1. full-Heusler SnPd2Sc: r2SCAN mean atomic volume 17.5 A^3/atom [experimental value: volume 17.19 Å³/atom (diffraction)]
2. AuLi3O4 (space group #65): r2SCAN mean atomic volume 9.2 A^3/atom
3. AlSc2B2 (space group #65): r2SCAN mean atomic volume 13.5 A^3/atom
4. FrCuCl3 (space group I4/mcm): r2SCAN+rVV10 mean atomic volume 26.3 A^3/atom
5. PdLi5 (space group #194): PBE mean atomic volume 17.1 A^3/atom
6. PdBaGe (space group #198): r2SCAN mean atomic volume 26.3 A^3/atom
7. TiNa2N2 (space group #122): HSE06 mean atomic volume 13.4 A^3/atom
8. IrSi3As3 (space group #8): r2SCAN mean atomic volume 18.5 A^3/atom
9. WGa2PtO6 (space group #65): r2SCAN mean atomic volume 10.3 A^3/atom
10. RbRuF6 (rubidium hexafluororuthenate(V)) (space group #166): r2SCAN mean atomic volume 16.2 A^3/atom
11. BaMnP2 (space group Imm2): r2SCAN mean atomic volume 23.3 A^3/atom
12. Ta2VO6 (space group P42/mnm): PBE mean atomic volume 11.7 A^3/atom [experimental value: volume 11.05 Å³/atom (diffraction)]
13. BaMgZnBi2 (space group P3m1): HSE06+D3 mean atomic volume 30.6 A^3/atom
14. Al2BeS4 (space group #31): r2SCAN mean atomic volume 19.4 A^3/atom
15. K3TiCl2F4 (space group I-4m2): r2SCAN+U mean atomic volume 22.5 A^3/atom
16. Zr3Yb2O8 (space group #12): r2SCAN mean atomic volume 14.1 A^3/atom
17. PrB3O6 (space group C2/c): r2SCAN+rVV10 mean atomic volume 10.2 A^3/atom [experimental value: volume 10.23 Å³/atom (diffraction)]
18. Hg2Ti5O12 (space group C2): PBE mean atomic volume 56.7 A^3/atom
19. FeMnLiF6 (space group #146): HSE06 mean atomic volume 12.3 A^3/atom
20. AlSc2FeO6 (space group #31): r2SCAN+U mean atomic volume 10.7 A^3/atom
21. CuK3O2 (space group #136), non-spin-polarized: r2SCAN mean atomic volume 20.9 A^3/atom
22. Cs2MgSn (space group Cmcm): HSE06 mean atomic volume 48.4 A^3/atom
23. Mo4VB15 (space group #187): PBE mean atomic volume 8.4 A^3/atom
24. La2GeI2 (space group #164): r2SCAN+rVV10 mean atomic volume 37.7 A^3/atom [experimental value: volume 37.29 Å³/atom (diffraction)]